Simulation summary

With r2SCAN+D3(BJ), we obtain for TiPt3SSe7 (space group Pm) (+1.6% uniaxial strain along [010]) a density of states within about 0.4 eV of the Fermi energy of 0.176 states/eV per atom, a strain energy of 2.150 meV/atom and a longitudinal stress in uniaxial tension (+) or compression (−) of 1.980 GPa. With rev-vdW-DF2, we obtain for Al3B3N4Sb2 (space group P3m1) a density of states within about 0.4 eV of the Fermi energy of 0.156 states/eV per atom. With PBE+D3(BJ)+SOC, we obtain for Au$_{8}$SbAs$_{3}$ (space group Amm2) a density of states within about 0.4 eV of the Fermi energy of 0.431 states/eV per atom. With LDA, we obtain for PbRuO$_{4}$ (space group Cmmm) (P = 8 GPa) a density of states within about 0.4 eV of the Fermi energy of 0.579 states/eV per atom and a maximum atom-resolved spin moment of 0.852 μ_B. With PBE, we obtain for MnGa (space group Pm-3m) (remark: not the ground state) a density of states within about 0.4 eV of the Fermi energy of 1.154 states/eV per atom and a maximum atom-resolved spin moment of 3.086 μ_B. With PBEsol, we obtain for NbWO$_{4}$ (space group P2$_{1}$/c) (P = 6 GPa) a density of states within about 0.4 eV of the Fermi energy of 0.899 states/eV per atom. With PBEsol, we obtain for TaNbW$_{2}$O$_{8}$ (space group Pm) a density of states within about 0.4 eV of the Fermi energy of 0.397 states/eV per atom. Calculations on PtSSe (space group P3m1) (P3m1 order with 25% unlike pairs) with LDA yield a density of states within about 0.4 eV of the Fermi energy of 0.222 states/eV per atom. Calculations on MgCuO2 (space group Cm) with r²SCAN yield a density of states within about 0.4 eV of the Fermi energy of 0.447 states/eV per atom, a spin polarisation near the Fermi level of -86.59 % and a maximum atom-resolved spin moment of 0.645 μ_B. With WC, we obtain for CoPd$_{3}$Cu$_{2}$Sn$_{6}$ (space group P-3m1) a density of states within about 0.4 eV of the Fermi energy of 0.498 states/eV per atom. With PBEsol, we obtain for HfTaNb$_{4}$N$_{6}$ (space group Pm) (-1.2% uniaxial strain parallel to [010]) (remark: doubtful: it relaxed to a cell whose proportions differ from the given one's by over 8%) a density of states within about 0.4 eV of the Fermi energy of 0.278 states/eV per atom, a strain energy of 2.606 meV/atom and a longitudinal stress in uniaxial tension (+) or compression (−) of -6.694 GPa. With PBE, we obtain for Cr$_{3}$P (space group I-4) (ε$_{biax}$ = +1.5% in the (001) plane, all other strains zero) (remark: doubtful: the average over energy may be far from the value at the Fermi level itself, and can even change the other way) a density of states within about 0.4 eV of the Fermi energy of 1.031 states/eV per atom. Calculations on TaNbN$_{2}$ (space group P-6) ((0001) in-plane biaxial strain of -1%) with PBE (remark: doubtful) yield a density of states within about 0.4 eV of the Fermi energy of 0.138 states/eV per atom. With vdW-DF, we obtain for Ni$_{7}$Al$_{2}$Si$_{2}$ (space group P-6m2) a density of states within about 0.4 eV of the Fermi energy of 0.522 states/eV per atom. With PBE, we obtain for In$_{3}$PSb$_{2}$ (space group Cmcm) (remark: doubtful: the cells may differ in a second way, such as a distortion that only some of them made, so their differences needn't come from the stated change) a density of states within about 0.4 eV of the Fermi energy of 0.446 states/eV per atom and an energy relative to the ordered I4/mmm structure of -27.69 meV/atom. With PBEsol, we obtain for ZrSi5C5Sn (space group Cm) a density of states within about 0.4 eV of the Fermi energy of 0.228 states/eV per atom. With PBEsol, we obtain for Mn$_{2}$PtGa (space group Pmmm) (+2% uniaxial strain parallel to [010]) a density of states within about 0.4 eV of the Fermi energy of 0.804 states/eV per atom, a maximum atom-resolved spin moment of 3.072 μ_B, a strain energy of 2.383 meV/atom and a longitudinal stress in uniaxial tension (+) or compression (−) of 2.978 GPa. With PBE, we obtain for CuMnO2 (space group P-1) (on the lattice of NaMnO2) (remark: doubtful: the cells may differ in a second way, such as a distortion that only some of them made, so their differences needn't come from the stated change) a density of states within about 0.4 eV of the Fermi energy of 0.355 states/eV per atom and a maximum atom-resolved spin moment of 3.840 μ_B. In the lab, unstrained CuMnO2 (triclinic, magnetically ordered, P-1) shows an ordered moment of 3.05 μB (powder, for Mn, earlier neutron diffraction). With RPBE, we obtain for Zr$_{2}$CN (space group P3m1) a density of states within about 0.4 eV of the Fermi energy of 0.252 states/eV per atom. With r2SCAN+D3(BJ), we obtain for Zr$_{2}$SeTe$_{3}$ (space group Pm) a density of states within about 0.4 eV of the Fermi energy of 0.185 states/eV per atom. With optB88-vdW, we obtain for MnNi (space group Amm2) (+1% uniaxial strain parallel to [010]) (remark: doubtful: the average over energy may be far from the value at the Fermi level itself, and can even change the other way) a density of states within about 0.4 eV of the Fermi energy of 1.278 states/eV per atom. Calculations on Hf$_{3}$CN$_{2}$ (space group P2$_{1}$/m) ((001) in-plane biaxial strain of -2%) with r²SCAN yield a density of states within about 0.4 eV of the Fermi energy of 0.242 states/eV per atom, a strain energy of 17.44 meV/atom and a ⟨σ$_{∥}$⟩ (tension positive) of -11.79 GPa. With r²SCAN, we obtain for MgCd3Cu2O6 (space group P3m1) (+1.6% biaxial strain in the (0001) plane) a density of states within about 0.4 eV of the Fermi energy of 0.261 states/eV per atom, a strain energy of 2.338 meV/atom and a ⟨σ$_{∥}$⟩ (tension positive) of 1.838 GPa. With PBE+D3(BJ), we obtain for Nb$_{4}$S$_{3}$Se$_{5}$ (space group P3m1) (remark: doubtful: the average over energy may be far from the value at the Fermi level itself, and can even change the other way) a density of states within about 0.4 eV of the Fermi energy of 0.703 states/eV per atom. Calculations on VHfTaC3 (space group P3m1) with PBE yield a density of states within about 0.4 eV of the Fermi energy of 0.336 states/eV per atom. With PBEsol, we obtain for GaAl$_{5}$N$_{4}$As$_{2}$ (space group P3m1) a density of states within about 0.4 eV of the Fermi energy of 0.130 states/eV per atom. With SCAN, we obtain for CdV$_{2}$Se$_{4}$ (space group Fd-3m) (using the CdCr$_{2}$Se$_{4}$ cell parameters) a density of states within about 0.4 eV of the Fermi energy of 0.695 states/eV per atom, a spin polarisation near the Fermi level of 97.65 % and a maximum atom-resolved spin moment of 2.017 μ_B. With rev-vdW-DF2, we obtain for Cu$_{7}$GeO$_{8}$ (space group Cm) a density of states within about 0.4 eV of the Fermi energy of 0.575 states/eV per atom. Calculations on distrontium ruthenate (space group Fmmm) (using the Ca$_{2}$RuO$_{4}$ cell parameters) with PBEsol (remark: doubtful: the cell's symmetry or starting geometry may have kept it from a lower structure) yield a density of states within about 0.4 eV of the Fermi energy of 0.375 states/eV per atom. With LDA, we obtain for MoReS$_{2}$Se$_{2}$ (space group P3m1) a density of states within about 0.4 eV of the Fermi energy of 0.465 states/eV per atom and a maximum atom-resolved spin moment of 0.000 μ_B. With PBE+D3(BJ), we obtain for VNb3S4Se4 (space group P-3m1) (-1% biaxial strain in the (0001) plane) a density of states within about 0.4 eV of the Fermi energy of 0.530 states/eV per atom, a spin polarisation near the Fermi level of 1.40 %, a strain energy of 2.275 meV/atom and a ⟨σ$_{∥}$⟩ (tension positive) of -1.817 GPa. With r²SCAN, we obtain for Ru$_{2}$IrNiSi$_{8}$ (space group P2/m) ((001) in-plane biaxial strain of -0.5%) a density of states within about 0.4 eV of the Fermi energy of 0.392 states/eV per atom, a strain energy of 0.324 meV/atom and a ⟨σ$_{∥}$⟩ (tension positive) of -0.625 GPa.